DFT results

r²SCAN predicts that the barium tin vanadium oxide BaSnV₂O₈ in #147 has a pressure coefficient of the band gap dE_g/dP of -15.8 meV/GPa, a theoretical hydrostatic deformation potential of the gap (dE_g/dlnV) of 0.40 eV, a theoretical V(∂Eg^dir/∂V) of -1.48 eV and a bulk modulus −V(∂P/∂V) of 25.3 GPa.
r2SCAN+rVV10 predicts that Ag2Cu(SeO3)2 in C2/m has a pressure coefficient of the band gap dE_g/dP of -11.5 meV/GPa, a theoretical hydrostatic deformation potential of the gap (dE_g/dlnV) of 0.36 eV, a theoretical V(∂Eg^dir/∂V) of 0.32 eV, a d ln M/d ln V of 0.09 and a bulk modulus −V(∂P/∂V) of 31.6 GPa.
r2SCAN+rVV10 predicts that IO2F in P212121 has a pressure coefficient of the band gap dE_g/dP of -40.5 meV/GPa, a theoretical hydrostatic deformation potential of the gap (dE_g/dlnV) of 1.12 eV, a theoretical V(∂Eg^dir/∂V) of 1.09 eV and a bulk modulus −V(∂P/∂V) of 27.7 GPa.
r²SCAN gives Ca5SeS4 in C2/m a pressure coefficient of the band gap dE_g/dP of -40.1 meV/GPa, a theoretical hydrostatic deformation potential of the gap (dE_g/dlnV) of 2.37 eV, a theoretical V(∂Eg^dir/∂V) of 1.48 eV and a bulk modulus −V(∂P/∂V) of 59.3 GPa.
r²SCAN predicts that the sodium calcium manganese hydride NaCaMnH₆ in #216 has a pressure coefficient of the band gap dE_g/dP of 1.6 meV/GPa, a theoretical hydrostatic deformation potential of the gap (dE_g/dlnV) of -0.07 eV, a theoretical V(∂Eg^dir/∂V) of -0.07 eV, a d ln M/d ln V of 0.12 and a bulk modulus −V(∂P/∂V) of 42.1 GPa.
r²SCAN gives the magnesium indium rhodium oxide MgInRhO₄ in #91 a pressure coefficient of the band gap dE_g/dP of 16.2 meV/GPa, a theoretical hydrostatic deformation potential of the gap (dE_g/dlnV) of -2.86 eV, a theoretical V(∂Eg^dir/∂V) of -2.53 eV and a bulk modulus −V(∂P/∂V) of 177 GPa.
r²SCAN gives Sr₂B₂O₅ in #2 a pressure coefficient of the band gap dE_g/dP of 58.4 meV/GPa, a theoretical hydrostatic deformation potential of the gap (dE_g/dlnV) of -3.76 eV, a theoretical V(∂Eg^dir/∂V) of -4.48 eV and a bulk modulus −V(∂P/∂V) of 64.4 GPa.
r2SCAN+rVV10 gives LaBiOSe₂ in #129 a pressure coefficient of the band gap dE_g/dP of -34.9 meV/GPa, a theoretical hydrostatic deformation potential of the gap (dE_g/dlnV) of 2.08 eV, a theoretical V(∂Eg^dir/∂V) of 2.12 eV and a bulk modulus −V(∂P/∂V) of 59.5 GPa.
r2SCAN+U+rVV10 predicts that C₂H₇FeO₈P in #14 has a pressure coefficient of the band gap dE_g/dP of -40.4 meV/GPa, a theoretical hydrostatic deformation potential of the gap (dE_g/dlnV) of 1.78 eV, a theoretical V(∂Eg^dir/∂V) of 1.71 eV, a d ln M/d ln V of 0.00 and a bulk modulus −V(∂P/∂V) of 44.0 GPa.
r²SCAN gives YNbO₂(SeO₃)₂ in #64 a pressure coefficient of the band gap dE_g/dP of 17.2 meV/GPa, a theoretical hydrostatic deformation potential of the gap (dE_g/dlnV) of -1.08 eV, a theoretical V(∂Eg^dir/∂V) of -1.41 eV and a bulk modulus −V(∂P/∂V) of 63.0 GPa.
r2SCAN+U+rVV10 predicts that FeZrCl6 in C2/c has a pressure coefficient of the band gap dE_g/dP of -41.9 meV/GPa, a theoretical hydrostatic deformation potential of the gap (dE_g/dlnV) of 0.66 eV, a theoretical V(∂Eg^dir/∂V) of 0.47 eV, a d ln M/d ln V of 0.00 and a bulk modulus −V(∂P/∂V) of 15.8 GPa.
r2SCAN+rVV10 gives C₁₂H₁₂ClNO₃ in #2 a pressure coefficient of the band gap dE_g/dP of -92.9 meV/GPa, a theoretical hydrostatic deformation potential of the gap (dE_g/dlnV) of 1.15 eV, a theoretical V(∂Eg^dir/∂V) of 1.15 eV and a bulk modulus −V(∂P/∂V) of 12.4 GPa.
r2SCAN+U predicts that MgMnTi(PO₄)₃ in #9 has a pressure coefficient of the band gap dE_g/dP of 0.8 meV/GPa, a theoretical hydrostatic deformation potential of the gap (dE_g/dlnV) of -0.10 eV, a theoretical V(∂Eg^dir/∂V) of -0.08 eV, a d ln M/d ln V of 0.15 and a bulk modulus −V(∂P/∂V) of 131 GPa.
r²SCAN gives Na2Mg(SeO4)2·2H2O in P-1 a pressure coefficient of the band gap dE_g/dP of 48.4 meV/GPa, a theoretical hydrostatic deformation potential of the gap (dE_g/dlnV) of -2.15 eV, a theoretical V(∂Eg^dir/∂V) of -2.21 eV and a bulk modulus −V(∂P/∂V) of 44.5 GPa.
r2SCAN+U gives serrabrancaite (MnPO₄·H₂O) a pressure coefficient of the band gap dE_g/dP of -24.1 meV/GPa, a theoretical hydrostatic deformation potential of the gap (dE_g/dlnV) of 1.56 eV, a theoretical V(∂Eg^dir/∂V) of 1.47 eV, a d ln M/d ln V of 0.11 and a bulk modulus −V(∂P/∂V) of 64.6 GPa.
r2SCAN+U predicts that the magnesium iron chromium oxide Mg₃FeCr₈O₁₆ in #1 has a pressure coefficient of the band gap dE_g/dP of 1.1 meV/GPa, a theoretical hydrostatic deformation potential of the gap (dE_g/dlnV) of -0.21 eV, a d ln M/d ln V of 0.20 and a bulk modulus −V(∂P/∂V) of 188 GPa.
r²SCAN predicts that orthorhombic CaZrO3 in Pnma has a pressure coefficient of the band gap dE_g/dP of 13.4 meV/GPa, a theoretical hydrostatic deformation potential of the gap (dE_g/dlnV) of -2.18 eV, a theoretical V(∂Eg^dir/∂V) of -2.18 eV and a bulk modulus −V(∂P/∂V) of 163 GPa. In experiments on CaZrO3 (Pnma), the bulk modulus is 154 GPa (high-pressure diffraction).
r²SCAN gives kaliochalcite (KCu₂H₃S₂O₁₀) a pressure coefficient of the band gap dE_g/dP of -13.6 meV/GPa, a theoretical hydrostatic deformation potential of the gap (dE_g/dlnV) of 0.71 eV, a theoretical V(∂Eg^dir/∂V) of 0.74 eV, a d ln M/d ln V of 0.03 and a bulk modulus −V(∂P/∂V) of 52.0 GPa.
r2SCAN+rVV10 gives the manganese titanium sulfide Mn₂TiS₆ in #164 a pressure coefficient of the band gap dE_g/dP of -166 meV/GPa, a theoretical hydrostatic deformation potential of the gap (dE_g/dlnV) of 4.85 eV, a d ln M/d ln V of 0.27 and a bulk modulus −V(∂P/∂V) of 29.2 GPa.
r²SCAN gives YCuSeS in P3m1 a pressure coefficient of the band gap dE_g/dP of -23.1 meV/GPa, a theoretical hydrostatic deformation potential of the gap (dE_g/dlnV) of 1.71 eV, a theoretical V(∂Eg^dir/∂V) of -1.94 eV and a bulk modulus −V(∂P/∂V) of 73.9 GPa.
r2SCAN+rVV10 predicts that the cesium rubidium sulfide CsRbS in #129 has a pressure coefficient of the band gap dE_g/dP of 116 meV/GPa, a theoretical hydrostatic deformation potential of the gap (dE_g/dlnV) of -2.05 eV, a theoretical V(∂Eg^dir/∂V) of -2.11 eV and a bulk modulus −V(∂P/∂V) of 17.7 GPa.
r2SCAN+U gives CrSO₄ in #63 a pressure coefficient of the band gap dE_g/dP of -42.2 meV/GPa, a theoretical hydrostatic deformation potential of the gap (dE_g/dlnV) of 2.49 eV, a theoretical V(∂Eg^dir/∂V) of 2.49 eV, a d ln M/d ln V of 0.08 and a bulk modulus −V(∂P/∂V) of 59.0 GPa.
r²SCAN gives the calcium manganese nitride Ca₆MnN₅ in #193 a pressure coefficient of the band gap dE_g/dP of 4.3 meV/GPa, a theoretical hydrostatic deformation potential of the gap (dE_g/dlnV) of -0.36 eV, a theoretical V(∂Eg^dir/∂V) of -0.36 eV, a d ln M/d ln V of 0.36 and a bulk modulus −V(∂P/∂V) of 83.9 GPa.
r²SCAN predicts that CaSnB₂S₆ in #148 has a pressure coefficient of the band gap dE_g/dP of 20.4 meV/GPa, a theoretical hydrostatic deformation potential of the gap (dE_g/dlnV) of -1.08 eV, a theoretical V(∂Eg^dir/∂V) of -2.37 eV and a bulk modulus −V(∂P/∂V) of 53.0 GPa.
r²SCAN predicts that Ba₂Pd(PO₄)₂ in #12 has a pressure coefficient of the band gap dE_g/dP of 19.5 meV/GPa, a theoretical hydrostatic deformation potential of the gap (dE_g/dlnV) of -1.27 eV, a theoretical V(∂Eg^dir/∂V) of -1.27 eV and a bulk modulus −V(∂P/∂V) of 65.0 GPa.
r2SCAN+U gives NiPt3O6 in Cmmm a pressure coefficient of the band gap dE_g/dP of 3.9 meV/GPa, a theoretical hydrostatic deformation potential of the gap (dE_g/dlnV) of -0.87 eV, a theoretical V(∂Eg^dir/∂V) of -0.52 eV, a d ln M/d ln V of 0.02 and a bulk modulus −V(∂P/∂V) of 222 GPa.
r2SCAN+rVV10 predicts that the silver magnesium indium selenide AgMg₂InSe₄ in #8 has a pressure coefficient of the band gap dE_g/dP of 50.3 meV/GPa, a theoretical hydrostatic deformation potential of the gap (dE_g/dlnV) of -2.36 eV, a theoretical V(∂Eg^dir/∂V) of -2.37 eV and a bulk modulus −V(∂P/∂V) of 46.9 GPa.
r²SCAN predicts that CaAgPO₄ in #63 has a pressure coefficient of the band gap dE_g/dP of 9.5 meV/GPa, a theoretical hydrostatic deformation potential of the gap (dE_g/dlnV) of -0.97 eV, a theoretical V(∂Eg^dir/∂V) of -2.74 eV and a bulk modulus −V(∂P/∂V) of 103 GPa.
r2SCAN+rVV10 predicts that C₄H₁₂O₃P₂ in #15 has a pressure coefficient of the band gap dE_g/dP of 170 meV/GPa, a theoretical hydrostatic deformation potential of the gap (dE_g/dlnV) of -2.02 eV, a theoretical V(∂Eg^dir/∂V) of -2.02 eV and a bulk modulus −V(∂P/∂V) of 11.9 GPa.
r²SCAN predicts that ordered Mg₂Sn₀.₅Ge₀.₅ in #166 has a pressure coefficient of the band gap dE_g/dP of -15.7 meV/GPa, a theoretical hydrostatic deformation potential of the gap (dE_g/dlnV) of 0.79 eV, a theoretical V(∂Eg^dir/∂V) of -4.11 eV and a bulk modulus −V(∂P/∂V) of 50.4 GPa.
r²SCAN gives the calcium tungsten oxide CaWO₄ in #141 a pressure coefficient of the band gap dE_g/dP of 0.6 meV/GPa, a theoretical hydrostatic deformation potential of the gap (dE_g/dlnV) of -0.04 eV, a theoretical V(∂Eg^dir/∂V) of -0.04 eV and a bulk modulus −V(∂P/∂V) of 80.7 GPa. Experiment gives CaWO4 (scheelite, I41/a) a pressure slope of the gap of -2.1 meV/GPa (direct gap). Experiment gives CaWO4 (tetragonal, I41/a) a bulk modulus of 80.54 GPa (293 K, Hill average of measured adiabatic single-crystal elastic constants).
r2SCAN+rVV10 predicts that C8H40N4O16P4 in P21/c has a pressure coefficient of the band gap dE_g/dP of 209 meV/GPa, a theoretical hydrostatic deformation potential of the gap (dE_g/dlnV) of -4.51 eV, a theoretical V(∂Eg^dir/∂V) of -4.88 eV and a bulk modulus −V(∂P/∂V) of 21.5 GPa.